At the r2SCAN level, Sb substituting for Si in Cd4SiSe6 (Cc) (1 in 4) shows a calculated widest DOS gap near the Fermi level EF of 0.232 eV and a calculated electronic gap between occupied and empty levels of 0.000 eV. As measured, undoped Cd4SiSe6 (Cc) has a band gap of 1.74 eV (single crystal, direct, photocurrent quantum yield spectra).
At the B1WC level, a tin substitutional on zinc in hexagonal ZnTe (#181) (site fraction 1/12) shows a calculated widest DOS gap near the Fermi level EF of 0.808 eV and a calculated electronic gap between occupied and empty levels of 0.808 eV. In the lab, undoped ZnTe (zinc blende, F-43m) shows a band gap of 2.25 eV.
At the HISS level, a selenium substitutional on iodine in tetragonal Sr2H2BrI (#99) (site fraction 1/8) shows a calculated widest DOS gap near the Fermi level EF of 2.894 eV, a calculated electronic gap between occupied and empty levels of 2.156 eV, a total spin moment per cell of 1 Bohr magnetons and a largest atomic spin magnetic moment of 0.732 Bohr magnetons.
At the DSH level, Ir substituting for Sr (10-fold site) in Sr3V2O8 (R-3m) (1 in 6) shows a calculated widest DOS gap near the Fermi level EF of 4.030 eV, a calculated electronic gap between occupied and empty levels of 4.030 eV and a total spin moment per cell of 3 Bohr magnetons. When undoped Sr3V2O8 (R-3m) is measured, the optical gap is 3.75 eV (powder, diffuse reflectance edge).